Simulation summary

tetragonal O$_2$Zr (uniaxially strained by +0.5% along [001]) was studied in HSE06@PBE, where its calculated smallest direct gap equals 6.202 eV. In experiments on O2Zr (tetragonal, P42/nmc), the smallest direct gap is 5.87 eV (film, nanostructure, 5 nm layers in Al2O3 nanolaminate, Al2O3 absorption subtracted, optical transmission and reflection).
Within GGA-PBEsol, BaSr2Ti3O9 in P-3m1 (+2% biaxial strain in the (11-20) plane) is found to have a calculated smallest direct gap of 1.874 eV.
Within RPBE, ordered In$_{0.5}$Al$_{0.5}$N in R$\bar{3}$m is found to have a calculated smallest direct gap of 2.051 eV. In experiments on In0.5Al0.5N (alloy, wurtzite, P63mc), the optical gap is 2.56 eV (film, sputtered on sapphire, degenerate n-type 10^20-10^21 cm-3, Burstein-Moss shifted).
C$_3$GeSi$_2$ in I$\bar{4}$m2 (using the PbSi$_2$C$_3$ cell parameters) was studied in PBE0@PBE, where its calculated smallest direct gap equals 3.660 eV.
AlHf$_2$KO$_6$ in P4/mmm was studied in HSE, where its calculated smallest direct gap equals 1.747 eV.
Within HSEsol, ordered PbHf$_{0.5}$Ti$_{0.5}$O$_3$ in P4mm is found to have a calculated smallest direct gap of 3.417 eV.
Within HSE06@PBE, In$_3$Ru in P4$_2$/mnm (uniaxially strained by +3% along [001]) is found to have a calculated smallest direct gap of 0.992 eV.
epsilon-FeSi in P213 (-1% uniaxial strain along [001]) was studied in GW (G₀W₀@PBE) (remark: doubtful: the k-points may have missed a band edge, or a crossing of bands), where its calculated smallest direct gap equals 0.219 eV. When unstrained FeSi (cubic FeSi (B20), P213) is measured, the smallest direct gap is 0.07 eV (single crystal, 7 K, spectroscopic ellipsometry).
Within GGA-PBE, Al$_3$As$_5$Ga$_3$P in P3m1 is found to have a calculated smallest direct gap of 0.631 eV.
vacancy-ordered double perovskite Cs$_2$I$_6$Sn was studied in DFT-LDA (remark: doubtful: the gap is so narrow that the bands may be crossed or inverted), where its calculated smallest direct gap equals 0.084 eV.
Within GW (G₀W₀@PBE), ordered AlSb$_{0.8}$As$_{0.2}$ in I$\bar{4}$ is found to have a calculated smallest direct gap of 2.200 eV.
Within HSE, anatase-type O$_2$Sn (using the ZrO$_2$ cell parameters) is found to have a calculated smallest direct gap of 3.260 eV. As measured, unstrained O2Sn (rutile, P42/mnm) has a band gap of 3.8 eV (powder, UV-vis-NIR diffuse reflectance).
ferroelectric LiO$_3$Ta in R3c (+2.4% (0001) biaxial strain) was studied in GLLB-SC, where its calculated smallest direct gap equals 6.182 eV. Measurements on unstrained LiO3Ta (R3c) find a smallest direct gap of 4.9 eV (298 K).
ordered InP$_{0.5}$As$_{0.5}$ in P$\bar{4}$m2 was studied in GGA-PBEsol (remark: doubtful: the gap is so narrow that the bands may be crossed or inverted), where its calculated smallest direct gap equals 0.093 eV.
Within HSE06@PBE, F$_4$SnSr in P4/nmm is found to have a calculated smallest direct gap of 4.476 eV.
GaKSe$_2$ in I$\bar{4}$2d was studied in GGA-PBEsol, where its calculated smallest direct gap equals 1.728 eV.
Ba$_2$O$_9$SrTi$_3$ in Cmmm (uniaxially strained by -1.2% along [100]) was studied in r²SCAN, where its calculated smallest direct gap equals 2.292 eV.
Li2MoO4 in Fd-3m was studied in HSE06@PBE, where its calculated smallest direct gap equals 5.824 eV.
Within GGA-PBE, HfSn2SiO8 in Cmmm (+3% biaxial strain in the (001) plane) is found to have a calculated smallest direct gap of 1.893 eV.
CsCuS$_2$ in Cmcm was studied in r²SCAN, where its calculated smallest direct gap equals 1.232 eV.
Within optB86b-vdW, Sn4SOSeTe in Pm is found to have a calculated smallest direct gap of 0.807 eV.
BiNbO$_6$Pb$_2$ in Amm2 (using the Ba$_2$BiNbO$_6$ cell parameters) was studied in GGA-PBEsol, where its calculated smallest direct gap equals 1.687 eV.
molybdenite (MoS$_2$) in P6$_3$/mmc (at a pressure of 0.5 GPa) was studied in HSE06@PBE, where its calculated smallest direct gap equals 2.236 eV.
Within SCAN, tetragonal SrHfO3 in I4/mcm is found to have a calculated smallest direct gap of 4.708 eV. In the lab, SrHfO3 (Pnma) shows a band gap of 6.1 eV (film, spectroscopic ellipsometry).
CdFH in F$\bar{4}$3m was studied in GW (G₀W₀@PBE), where its calculated smallest direct gap equals 3.700 eV.
Within r²SCAN, Zr3TiO8 in P-43m is found to have a calculated smallest direct gap of 3.896 eV.
ordered AlP$_{0.5}$As$_{0.5}$ in R3m (+2.4% (0001) biaxial strain) was studied in HSE06@PBE, where its calculated smallest direct gap equals 2.443 eV.
Within HSE, Br$_6$CdCs$_2$Pb in P4/mmm is found to have a calculated smallest direct gap of 2.682 eV.
Mg2Cd6S3Se5 in Cm was studied in GGA-PBE, where its calculated smallest direct gap equals 0.923 eV.
As$_4$Cu$_6$Hg$_3$S$_{12}$ in R3 ([0001] axis strained by +3%, remaining dimensions unchanged) was studied in r2SCAN0, where its calculated smallest direct gap equals 2.034 eV.
Within HSE06@PBE, AlBNP in P-6m2 (+1.5% biaxial strain in the (0001) plane, other dimensions held) is found to have a calculated smallest direct gap of 1.593 eV.
Within HSEsol, Ge$_2$Sc$_2$Te$_5$ in P$\bar{3}$m1 (uniaxially strained by +2.4% along [11$\bar{2}$0]) is found to have a calculated smallest direct gap of 0.997 eV.